Simulation summary

formula & symmetry & case & method & atomic volume [A^3/atom] & experiment \\
\hline
HfSe$_2$ (hafnium diselenide) & R$\bar{3}$m & under biaxial strain of +3% in the (0001) plane & r2SCAN+D3(BJ) & 27 & - \\
Rb$_2$LaBiTe$_2$S$_2$ & P2/m & - & BLYP & 38 & - \\
intermetallic Hf$_3$Zr & P$\bar{6}$m2 & - & DFT-LDA & 21 & - \\
TiGeAs & P4/nmm & - & DFT (PBEsol) & 16 & - \\
magnesium cadmium zinc oxide (Mg$_2$CdZn$_2$O$_5$) & R$\bar{3}$m & - & PET-MAD-S 1.6 (machine-learned potential) & 10 & - \\
Ag₂CuSbO₄ & #1 & - & DFT (PBEsol) & 14 & - \\
Te$_4$SbAs$_3$I$_4$ & Cm & - & rVV10 & 35 & - \\
barium strontium telluride (BaSr$_2$Te$_3$) & P$\bar{3}$m1 & - & r2SCAN+D3(BJ) & 39 & - \\
intermetallic MgTi$_2$Zn & P4mm & - & vdW-DF2 & 18 & - \\
intermetallic MgCdCu$_2$ & Fm$\bar{3}$m & - & TPSS & 15 & - \\
LiO2Cl & Cmcm & at 3 GPa & r2SCAN+D3(BJ) & 12 & LiO2Cl (P42/ncm) at ambient pressure: volume = 14.35 Å³/atom (293 K, diffraction) \\
AlAg2InO4 & P-3m1 & - & DFT-LDA & 12 & - \\
strontium gold germanide (Sr$_2$Au$_3$Ge) & R$\bar{3}$m & under biaxial strain of +0.75% in the (0001) plane & DFT (PBEsol) & 22 & - \\
intermetallic RuAl$_2$ & I4/mmm & +2.25% uniaxial deformation along [001] & PET-OMAD-S (machine-learned potential) & 14 & - \\
WVC2 & P31m & - & MS0 & 10 & - \\
intermetallic TaTiMo$_2$ & Cmmm & - & optPBE-vdW & 17 & - \\